Within evGW0@r2SCAN, In2TeSe (P-3m1) is found to have a calculated band gap of 1.1 eV.
Within BEEF-vdW, orthorhombic strontium gold germanide (SrAuGe2) (Cmcm) (under biaxial strain of +2% in the (001) plane) is found to have a calculated band gap of 0.0 eV.
Within DFT-PBEsol, tetragonal InAl4Sb4As (I-4) is found to have an elastic constant C13 of 41.36 GPa, an elastic constant C33 of 81.09 GPa, an elastic constant C44 of 36.76 GPa, a Poisson's ratio (Hill average) of 0.277, a Vickers hardness (empirical estimate) of 4.322 GPa and a longitudinal speed of sound in a polycrystal of 4.525 km/s.
Within DFT-r2SCAN, tetragonal tricobalt boride (I-42m) is found to have a density of states within about 0.4 eV of the Fermi level of 0.737 states/eV per atom, a spin polarisation near the Fermi level of -52.77 % and a largest spin moment on one atom of 1.719 μB. Measurements on Co3B (Pnma) find an ordered moment of 1.116 μB (for Co, saturation magnetization).
monoclinic Pt3Si (+1.5% (001) biaxial strain, out-of-plane dimension fixed) was studied in HSEsol, where its density of states within about 0.2 eV of the Fermi level equals 0.146 states/eV per atom.
Within DFT-HSE06, rhombohedral InAsF6 (R-3) is found to have an energy of formation of -2.2 eV per atom.
Within DFT-PBEsol, MgAg4As2 (R-3m) is found to have an energy of formation of -0.1 eV per atom.
Within DFT-HSE06, orthorhombic niobium tantalum vanadium germanide (Nb2TaVGe2) (Immm) is found to have a density of states within about 0.2 eV of the Fermi level of 0.446 states/eV per atom.
Within PET-OMat-S (machine-learned potential), A15 Nb3Au is found to have a volume of 18 Å³ per atom. Experiment gives it a volume of 17.73 Å³/atom (diffraction).
Cu3Ni3Cd2 (Pmmm) (on the lattice of Pt3Ni3Cd2) was studied in DFT-PBEsol, where its bulk modulus equals 86 GPa.
Within DFT-r2SCAN, orthorhombic Co-Ru-Ag-Cu compound CoRuAgCu (Pmm2) is found to have a density of 10.09 g/cm³, a mean distance to the nearest neighbour of 2.578 Å, a lattice constant a of 2.650 Å, a lattice constant b of 4.569 Å, a lattice constant c of 4.506 Å and a mean distance from the Ru site to its 12 nearest neighbours of 2.686 Å.
Within DFT-PBEsol, cubic Ti-Mn-Co-Ga compound TiMnCoGa (F-43m) (under biaxial strain of -2.4% in the (001) plane) is found to have a density of 8.134 g/cm³, a mean distance to the nearest neighbour of 2.487 Å, a shortest distance from Mn to its first shell of neighbours of 2.487 Å, a longest distance from Mn to its first shell of neighbours of 2.487 Å and a strain normal to the (001) plane of 2.772 %.
monoclinic potassium lithium manganese oxide (KLiMnO2) (C2/m) (ferromagnetically ordered) was studied in DFT-r2SCAN (remark: doubtful), where its hole mass (harmonic mean over directions) equals 2.016 m_e.
orthorhombic carbon tetrabromide (Fdd2) was studied in DD-PBE0, where its calculated band gap equals 5.1 eV.
PdSe2 (Pa-3) (at 6 GPa) was studied in PBEsol+DMFT, where its largest lasting moment of a d shell in the paramagnet equals 0.079 μB, its largest instantaneous moment of a d shell equals 0.890 μB and its mass enhancement of the quasiparticles equals 1.090.
monoclinic strontium hafnium bismuth oxide (Sr2HfBiO6) (P2_1/c) was studied in DFT-PBEsol, where its lattice constant a equals 5.839 Å, its lattice constant b equals 5.965 Å, its lattice constant c equals 10.15 Å, its density equals 7.558 g/cm³, its mean distance to the nearest neighbour equals 2.178 Å and its β of the conventional cell equals 125.0 °.
Within DFT-r2SCAN, monoclinic Ca2TiSnPN3 (Pm) is found to have a volume of 15 Å³ per atom.
LaCu3Sb2 (P-3m1) was studied in M06-SX, where its calculated band gap equals 0.0 eV.
orthorhombic Nb-Al-Ga compound Nb4AlGa (Cmmm) was studied in DFT-r2SCAN, where its density equals 7.514 g/cm³, its mean distance to the nearest neighbour equals 2.830 Å, its lattice constant a equals 4.871 Å, its lattice constant b equals 8.724 Å, its lattice constant c equals 4.871 Å and its mean distance from the Nb site to its 9 nearest neighbours equals 2.845 Å.
Within DFT-r2SCAN, tetragonal V-Mo compound V7Mo (I4/mmm) is found to have a density of 6.926 g/cm³, a mean distance to the nearest neighbour of 2.572 Å, a lattice constant a of 4.254 Å, a lattice constant c of 11.99 Å and a mean distance from the V site to its first shell of neighbours of 2.722 Å.
trigonal Hg2Be2SeTe3 (P3m1) was studied in DFT-HSE06, where its calculated band gap equals 0.4 eV.
Cs2SeS2 (Cmc21) (-3% uniaxial strain along [001], other dimensions held) was studied in M06-2X, where its calculated smallest direct gap equals 4.476 eV.
Within TM, InB3N2Sb2 (Pmm2) is found to have a density of states within about 0.2 eV of the Fermi level of 0.120 states/eV per atom.
hexagonal gold copper iron oxide (AuCuFe2O4) (P-6m2) was studied in DFT (LDA), where its calculated band gap equals 0.0 eV.